DFT results

| formula | space group | case | method | result | expt. |
|---|---|---|---|---|---|
| InAuO | P-42m | at 4 GPa | PBEsol | a-axis length 4.984 Å; cell length c 9.009 Å; ρ 9.728 g/cm³; mean distance to the closest neighbouring atom 2.064 Å; shortest O nearest-neighbour distance 1.994 Å; maximum distance from O to its first-shell neighbors 2.156 Å | - |
| clinopyroxene MgGeO₃ | C2/c | pressurized to 6 GPa | PBE | a-axis length 9.586 Å; lattice constant b 8.902 Å; cell length c 5.171 Å; ρ 4.435 g/cm³; mean distance to the closest neighbouring atom 1.816 Å; shortest Mg nearest-neighbour distance 2.022 Å | MgGeO3 (C2/c): a = 9.604, b = 8.937, c = 5.16 Å (298 K, X-ray powder diffraction, on the paper's own axes); MgGeO3 (ilmenite, R-3) at ambient pressure: density = 4.97 g/cm³ |
| tetragonal ThCo₂Ge₂ | P4/nmm | ferromagnetic | PBEsol | a-axis length 4.083 Å; cell length c 9.576 Å; ρ 10.30 g/cm³; mean distance to the closest neighbouring atom 2.512 Å | - |
| tetragonal NaLuO₂ | I4₁/amd | - | PBE | a-axis length 4.532 Å; ρ 7.399 g/cm³; mean distance to the closest neighbouring atom 2.237 Å; shortest Lu nearest-neighbour distance 2.222 Å; maximum distance from Lu to its first-shell neighbors 2.284 Å | - |
| orthorhombic Sb₃N₅ | Cmcm | - | PBEsol | a-axis length 4.013 Å; lattice constant b 10.57 Å; cell length c 10.37 Å; ρ 6.573 g/cm³; mean distance to the closest neighbouring atom 2.058 Å; shortest N nearest-neighbour distance 2.007 Å | - |
| monoclinic FeCo₂Pd | P2/m | - | PBEsol | a-axis length 4.404 Å; lattice constant b 2.585 Å; cell length c 4.430 Å; ρ 9.757 g/cm³; mean distance to the closest neighbouring atom 2.553 Å; conventional unit cell angle β 109.0 degrees | - |
| wurtzite GaN | P63mc | +2% biaxial strain in the (0001) plane | PBE | a-axis length 3.283 Å; cell length c 5.197 Å; ρ 5.734 g/cm³; mean distance to the closest neighbouring atom 1.980 Å; shortest Ga nearest-neighbour distance 1.980 Å; maximum distance from Ga to its first-shell neighbors 1.994 Å | unstrained GaN (P63mc): density = 6.11 g/cm³; unstrained GaN (wurtzite, P63mc): a = 3.189, c = 5.186 Å (298 K) |
| thortveitite-type In2Ge2O7 | C2/m | at 5 GPa | PBEsol | a-axis length 6.615 Å; lattice constant b 8.697 Å; cell length c 4.907 Å; ρ 5.845 g/cm³; mean distance to the closest neighbouring atom 1.810 Å; shortest Ge nearest-neighbour distance 1.726 Å | In2Ge2O7 (C2/m): a = 6.647, b = 8.773, c = 4.918 Å (300 K, X-ray diffraction, on the paper's own axes) |
| orthorhombic CoB | Pnma | biaxially strained by -1.5% in the (001) plane | PBEsol | a-axis length 5.002 Å; lattice constant b 3.004 Å; cell length c 3.935 Å; ρ 7.836 g/cm³; mean distance to the closest neighbouring atom 1.943 Å; shortest Co nearest-neighbour distance 2.054 Å | CoB (Pnma): a = 5.247, b = 3.045, c = 3.954 Å (Guinier powder XRD, on the paper's own axes); unstrained CoB (Pnma): density = 7.25 g/cm³ (291 K) |
| monoclinic ordered W₀.₅Mo₀.₅O₃ | Pm | biaxially strained by +1.2% in the (001) plane | rev-vdW-DF2 | a-axis length 3.888 Å; lattice constant b 3.785 Å; cell length c 7.171 Å; ρ 6.092 g/cm³; mean distance to the closest neighbouring atom 1.790 Å; shortest Mo nearest-neighbour distance 1.679 Å | - |
| tetragonal Nb₃MoCo₁₂ | P4/mmm | biaxially strained by +1% in the (001) plane | PBE | a-axis length 7.311 Å; cell length c 3.582 Å; ρ 9.383 g/cm³; mean distance to the closest neighbouring atom 2.543 Å; shortest Mo nearest-neighbour distance 2.529 Å; maximum distance from Mo to its first-shell neighbors 2.550 Å | - |
| orthorhombic MgGaAlO₄ | Imma | biaxially strained by -2% in the (001) plane | PBE | a-axis length 5.715 Å; lattice constant b 5.794 Å; cell length c 8.522 Å; ρ 4.354 g/cm³; mean distance to the closest neighbouring atom 1.949 Å; shortest Al nearest-neighbour distance 1.931 Å | - |
| Hf2ZrTiS8 | Pmm2 | at 4.5 GPa | PBEsol | a-axis length 4.152 Å; lattice constant b 8.684 Å; cell length c 6.148 Å; ρ 5.637 g/cm³; mean distance to the closest neighbouring atom 2.463 Å | - |
| rhombohedral ordered InP₀.₈₇₅As₀.₁₂₅ | R3 | - | PBEsol | a-axis length 10.19 Å; cell length c 12.46 Å; ρ 5.384 g/cm³; mean distance to the closest neighbouring atom 2.538 Å | - |
| monoclinic Sb₄As₃I₃ | Cm | - | PBE+D3(BJ) | a-axis length 21.19 Å; lattice constant b 4.083 Å; cell length c 7.052 Å; ρ 5.994 g/cm³; mean distance to the closest neighbouring atom 2.851 Å; conventional unit cell angle β 97.09 degrees | - |
| cubic perovskite SrCoO₃ | Pm3̄m | biaxially strained by -1% in the (111) plane | PBEsol | a-axis length 3.766 Å; ρ 6.048 g/cm³; mean distance to the closest neighbouring atom 2.036 Å; shortest Co nearest-neighbour distance 1.883 Å; maximum distance from Co to its first-shell neighbors 1.883 Å; out-of-plane strain normal to (111) 0.692 % | unstrained SrCoO3 (cubic perovskite, Pm-3m): a = 3.855 Å; unstrained SrCoO3 (perovskite, Pm-3m): density = 5.605 g/cm³ (from unit-cell volume) |